DFT results

TaPd in P4/nmm, +1% uniaxial strain along [100] by EAM (force field) => strain energy per atom 0.292 meV/atom, uniaxial stress (tension positive) 0.572 GPa
Eu4GeSTe4 in I4mm by r²SCAN => net spin moment 2.80 μ_B/atom
C4H10Cl2N6O4Zn in P21/c, at 2 GPa by BEEF-vdW => volume per atom 10.1 Å^3/atom [experimental value: C4H10Cl2N6O4Zn (P21/c) at ambient pressure: volume 10.23 Å³/atom (diffraction)]
Ba3ZnAs2O in No. 123 by LDA => direction-averaged hole mass m_h (harmonic mean) 0.255 m_0
HfCo2Al5 in No. 139 by PBEsol => volume per atom 14.1 Å^3/atom
Mn4Fe2PtNi3 in No. 99 by PBEsol+DMFT => max. long-lived d moment (PM state) 3.406 Bohr magnetons, largest instantaneous d-electron local moment 3.590 Bohr magnetons
C3H5N9 in No. 2, (001) biaxial strain, ε_∥ = +2%, ε_⊥ = 0 by HSE06+BSE => binding energy of the first direct exciton 1.789 eV, excitation energy of the lowest-lying bright excitonic state 3.604 eV, index of refraction n at a wavelength of 589 nm accounting for electron-hole attraction 1.755
TaWRh4Ni2 in No. 5 by r²SCAN => computed band gap E_g 0.00 eV
WAl8 in I4/mmm by PET-OMat-S (machine-learned potential) => volume per atom 16.0 Å^3/atom
NbPtSe2Te2 in No. 164 by r2SCAN+rVV10 => volume per atom 24.4 Å^3/atom
Zr3O in P6322 by SevenNet-0 (machine-learned potential) => B_0 102 GPa
KLaO2 in No. 194, at 10 GPa by PBEsol+D3(BJ) => volume per atom 15.9 Å^3/atom [experimental value: KLaO2 (R-3m) at ambient pressure: volume 18.49 Å³/atom (diffraction)]